{"formula": "CuSiO3", "sg": "Cmc21", "xc": "r²SCAN+U", "average volume per atom [Å3/atom]": 11.7, "lab value": "CuSiO3 (R-3): volume 15.50 Å³/atom (diffraction)"}
{"formula": "VWSi2", "sg": "I4mm", "xc": "r²SCAN", "average volume per atom [Å3/atom]": 15.4}
{"formula": "Fe2MoO6", "sg": "P21/c", "xc": "r²SCAN+U", "average volume per atom [Å3/atom]": 11.8}
{"formula": "MnCo2Ir", "sg": "P4/nmm", "xc": "r²SCAN", "average volume per atom [Å3/atom]": 12.4}
{"formula": "AlSb", "sg": "F4̄3m, cubic", "xc": "r²SCAN+rVV10", "average volume per atom [Å3/atom]": 29.2, "lab value": "volume 28.86 Å³/atom (diffraction)"}
{"formula": "GeS₄", "sg": "P1, triclinic", "case": "no spin", "xc": "r²SCAN+rVV10", "average volume per atom [Å3/atom]": 24.9}
{"formula": "Nb3N4", "sg": "C2/m", "xc": "r²SCAN", "average volume per atom [Å3/atom]": 11.5}
{"formula": "CoYC", "sg": "Cmcm, orthorhombic", "xc": "r²SCAN", "average volume per atom [Å3/atom]": 15.7}